First-principles data

ZnMo2O7 in P2_1, no. 4 | DFT-PBEsol (remark: doubtful) | b-axis lattice constant: 8.537 Å
FrAgSnCl4F2 in C2, no. 5 | DFT-HSE06 (remark: doubtful: two programs disagree under PBEsol) | b-axis lattice constant: 12.39 Å
MgAu2Zn5 in C2/m, no. 12 | DFT-r2SCAN | b-axis lattice constant: 8.447 Å | cell length c: 3.130 Å | ρ: 9.531 g/cc | average distance from each atom to its closest neighbor: 2.632 Å | mean separation ⟨d⟩ between gold and its 11 closest neighbors: 2.777 Å
AgC4N3 in Ima2, Br substituting for Ag, 1 in 4 | r2SCAN+rVV10 (remark: doubtful) | b-axis lattice constant: 9.610 Å
AgBiSF2 in Cmcm, Te substituting for S, 1 in 6 | DFT-r2SCAN (remark: doubtful) | b-axis lattice constant: 14.64 Å
MgV2O6 in C2/m | DFT-PBEsol | b-axis lattice constant: 3.463 Å [expt.: a = 9.28, b = 3.501, c = 6.731 Å (powder, X-ray diffraction, on the paper's own axes)]
KTeOF3 in P2_1, no. 4 | DFT-PBEsol (remark: doubtful) | b-axis lattice constant: 4.753 Å
Hg3As2Cl2 in P-1, no. 2 | HSE06+D3 | b-axis lattice constant: 5.974 Å | cell length c: 8.368 Å | ρ: 6.580 g/cc | average distance from each atom to its closest neighbor: 2.446 Å | mean separation ⟨d⟩ between arsenic and its 3 closest neighbors: 2.500 Å
MnFe5 in P1, no. 1 | DFT-PBEsol | b-axis lattice constant: 4.557 Å | cell length c: 5.713 Å | ρ: 9.357 g/cc | average distance from each atom to its closest neighbor: 2.379 Å | mean separation ⟨d⟩ between manganese and its 12 closest neighbors: 2.410 Å
Li9SiGe2 in Immm, no. 71 | DFT-PBEsol (remark: doubtful) | b-axis lattice constant: 6.194 Å | mean separation ⟨d⟩ between germanium and its 8 closest neighbors: 2.681 Å
Bi3Te4 in Cmmm, no. 65 | DFT-r2SCAN | b-axis lattice constant: 12.52 Å | ρ: 7.381 g/cc | average distance from each atom to its closest neighbor: 3.148 Å | mean separation ⟨d⟩ between bismuth and its 6 closest neighbors: 3.173 Å
BaAgZn2Ga in C2 | DFT-r2SCAN | b-axis lattice constant: 10.15 Å | cell length c: 4.687 Å | ρ: 6.538 g/cc | average distance from each atom to its closest neighbor: 2.786 Å | mean separation ⟨d⟩ between gallium and its 5 closest neighbors: 2.636 Å